Simulation summary

## Mg3Pd2AuGa3 (P-62m), neutral Mg-on-Pd antisite, 27-atom cell
rev-vdW-DF2 results
remark: doubtful
DOS near EF (about ±0.4 eV): 0.291 states/eV per atom

## Zn2GeO4 (R-3), In substituting for Zn (site 1 of 2), 1 in 12
DFT (r2SCAN) results
lattice parameter along the a axis: 14.33 angstrom
cell length c: 9.597 angstrom
average distance from the impurity site to the 4 nearest atoms: 2.069 angstrom
relative change in volume per atom: 1.991 %

## CuAl₇ (P1), neutral Vac_Al (next to 10 Al and 2 Cu), Al-rich case, periodic cell with 32 atoms
r2SCAN+D4 results
remark: doubtful: it includes the strain energy of another functional's geometry
defect formation enthalpy ΔHf: 0.91 eV

## BaLaNO (Pca2₁), (100) slab, slab thickness = 3.7 Å
HISS results
EA: 1.01 eV

## chalcopyrite ZnSnP2 (I-42d), Bi substituting for P, 25% Bi
hybrid DFT (HSE06) results
calculated largest spacing between adjacent energy levels near the Fermi level: 0.766 eV
calculated HOMO-LUMO energy gap ΔEHL: 0.766 eV
measured: undoped ZnSnP2 (I-42d): band gap = 1.69 eV (295 K, band-to-band photoluminescence)

## MgZn7O8 (I-4m2), Cu substituting for Zn (site 2 of 2), 1 in 14
DD-r2SCANH results
calculated largest spacing between adjacent energy levels near the Fermi level: 0.886 eV
calculated HOMO-LUMO energy gap ΔEHL: 0.000 eV
net magnetic moment of the simulation cell (spin only): 1 μB
highest spin moment of any atom: 0.625 μB

## InSbS (C2/m), 2D slab, 4 layers thick
r2SCAN+D3(BJ) results
EA: 3.85 eV

## CrAu12Ag3 (P4/mmm), neutral Ag vacancy (site 1 of 2), 32-atom cell, from the pure elements
BEEF-vdW results
remark: doubtful: it includes the strain energy of another functional's geometry
defect formation enthalpy ΔHf: 0.04 eV

## Zr₃Pt₂AuAl₃ (P31m), Ni_Pt, substitution level 1/6
optB88-vdW results
DOS near EF (about ±0.4 eV): 0.558 states/eV per atom

## SiSe₂ (P2₁/c)
DD-r2SCANH results
calculated largest spacing between adjacent energy levels near the Fermi level: 3.774 eV
calculated HOMO-LUMO energy gap ΔEHL: 3.774 eV
measured: SiSe2 (phase not stated): band gap = 2.4 eV

## K₃Na₃Bi₂ (P3m1), (112̄0) slab, slab thickness = 11.3 Å
hybrid DFT (HSE06) results
average nearest-neighbour interatomic distance: 3.308 angstrom
extent of the slab's atomic coordinates along the surface normal: 9.762 angstrom
shortest interatomic distance d_min: 3.027 angstrom

## V₂Ir₃Al (P4/mmm), (110) slab, slab thickness = 3.9 Å
hybrid DFT (HSE06) results
electron work function: 4.91 eV

## Ti₃TaMn₂, thin film exposing the (101) face, thickness ≈ 11 Å, indices referred to the ordered cell, Cr substituted for the outermost Mn
DFT (r2SCAN) results
electron work function: 3.67 eV

## Sc₂W₂C₃ (C2/m), (001) slab, slab thickness = 5.2 Å
MACE-MPA-0 (machine-learned potential) results
γ_surf: 1.98 J/m^2

## InAl₄GaSe₅S (Cm)
r2SCAN-L results
remark: doubtful
electron band mass: 0.45 mₑ

## H₂HgNCl (Pmma)
MACE-MPA-0+D3(BJ) (machine-learned potential) results
incompressibility: 36 GPa

## In₃AlAs₂Sb₂ (Cm), Sn_Sb (site 3 of 4), substitution level 1/8
DFT (r2SCAN) results
lattice parameter along the a axis: 29.05 angstrom
b: 4.364 angstrom
cell length c: 7.665 angstrom
average distance from the impurity site to the 4 nearest atoms: 2.745 angstrom
relative change in volume per atom: -0.023 %

## ScMnPt₂ (P4/mmm), neutral Vac_Mn, supercell of 32 atoms
r2SCAN+rVV10 results
DOS near EF (about ±0.4 eV): 0.322 states/eV per atom
spin polarization near the Fermi level: -52.97 %
net magnetic moment of the simulation cell (spin only): 28.34 μB
highest spin moment of any atom: 4.141 μB

## Ga₂AlN₂As (Imm2), Mg_Al, substitution level 1/5
hybrid DFT (HSE06) results
DOS near EF (about ±0.4 eV): 0.082 states/eV per atom

## Zn₄Sn₄PNAs₆ (P1)
PET-OMat-S (machine-learned potential) results
volume per atom: 24.0 Å³/atom

## NbPdGa (I4mm), (110) slab, slab thickness = 6.1 Å
DFT-PBEsol results
electron work function: 4.33 eV

## SrH₂PbO₂Br₂ (Cm), (010) slab, slab thickness = 10.1 Å
sX-LDA results
calculated direct gap Eg,dir: 3.868 eV

## MgZn₂V₂O₈ (C2/m)
DFT-PBEsol results
mean clamped-ion dielectric constant: 4.473
isotropically averaged refractive index n(λ → ∞): 2.115

## Ta₃WS₇Se (Cm), neutral Nᵢ, supercell of 36 atoms
DFT (LDA) results
DOS near EF (about ±0.4 eV): 0.432 states/eV per atom